- Co$_{2}$NiCu$_{3}$ (P3m1, no. 156): GGA-PBEsol formation energy 0.09 eV/atom
- Ag4Tl4S6TeSe (P1): SevenNet-0 (machine-learned potential) volume 27.8 Å³/atom
- CuAu2Sn4 (C2/m): r²SCAN formation energy -0.08 eV/atom
- tin (C2/m, no. 12): HSE06 computed smallest direct gap 0.276 eV [measured: Sn (Fd-3m): band gap 0 eV (at an unstated temperature)]
- LaEuMn2O6 (P4/mmm): r²SCAN magnetic moment 1.40 μB/atom
- ZnHfO$_{3}$ (R$\bar{3}$c, no. 167): HSE06+BSE refractive index at 589 nm with excitons 2.105
- AgCu$_{6}$Ge (P$\bar{6}$m2, no. 187): GGA-PBEsol formation energy 0.01 eV/atom
- ScCo$_{2}$Sn (P4/mmm, no. 123), P4/mmm ordered phase, 33% dissimilar pairs: r²SCAN (remark: doubtful) orbital moment of the most magnetic element 0.036 μB, energy relative to the Fm-3m order 199.7 meV/atom
- Ce$_{2}$Ag$_{2}$O$_{2}$TeS (Imma, no. 74): SOGGA largest spin moment on one atom 0.839 μB
- RuTi$_{4}$Al$_{5}$ (P4/mmm, no. 123): GGA-PBEsol density of states within about 0.2 eV of the Fermi level 0.843 states/eV per atom, shear modulus (Hill average) 73.90 GPa, Young's modulus (Hill average) 186.0 GPa, elastic constant C11 218.9 GPa, elastic constant C12 68.47 GPa, elastic constant C13 105.8 GPa
- AgCd$_{2}$AlS$_{4}$ (I$\bar{4}$2m, no. 121): r²SCAN elastic Debye temperature 244.9 K
- tungsten mononitride (P6$_{3}$/mmc, no. 194): r²SCAN volume 10.1 Å³/atom [measured: WN (P-6m2): volume 10.23 Å³/atom (diffraction)]
- C$_{3}$H$_{2}$F$_{6}$O$_{4}$S$_{2}$ (P2$_{1}$, no. 4), at 2 gigapascals: sX-LDA computed band gap 7.02 eV
- Hf$_{4}$AlCN$_{4}$ (I4mm, no. 107): MS0 volume 11.2 Å³/atom
- Ca$_{5}$P$_{8}$ (C2/m, no. 12): TPSS computed smallest direct gap 1.260 eV
- Pd$_{3}$Al$_{5}$ (Pmmm, no. 47), lattice fixed to that of Ag$_{3}$Al$_{5}$: LDA density of states within about 0.2 eV of the Fermi level 0.397 states/eV per atom
- potassium hexafluorozirconate (P$\bar{6}$2m, no. 189): HSE06+BSE binding energy of the lowest direct exciton 2.808 eV, energy of the lowest bright exciton 7.122 eV, refractive index at 589 nm with excitons 1.599 [measured: K2ZrF6 (monoclinic, C2/c): refractive index 1.455 (at 589 nm)]
- LaAgO3 (Pm-3m): r²SCAN density 7.313 g/cm³, mean distance to the nearest neighbour 2.198 Å, lattice constant a 4.060 Å, mean distance from the Ag site to its 6 nearest neighbours 2.030 Å
- germanium monosulfide (Fm$\bar{3}$m, no. 225), lattice fixed to that of GeSe: LDA computed smallest direct gap 0.153 eV [measured: unstrained GeS (Pnma): smallest direct gap 1.59 eV (single crystal, 295 K, photoreflectance)]
- Zr$_{5}$Al$_{2}$C$_{3}$ (R$\bar{3}$m, no. 166): PET-OMAD-S (machine-learned potential) (remark: without LO-TO splitting) highest zone-center phonon 574 cm-1
- Na3CaYTe4 (P-43m): GGA-PBEsol formation energy -0.95 eV/atom
- COSe (R3m), +4.5% biaxial strain in the (10-10) plane, other dimensions held: GLLB-SC (remark: doubtful) electron effective mass 3.91 m_e
- Ba2SrCaSe3S (C2/m), C2/m order with 50% unlike pairs: SevenNet-l3i5 (machine-learned potential) bulk modulus 40 GPa
- SrIr$_{3}$Zn$_{2}$ (P6/mmm, no. 191): LDA density of states within about 0.2 eV of the Fermi level 1.126 states/eV per atom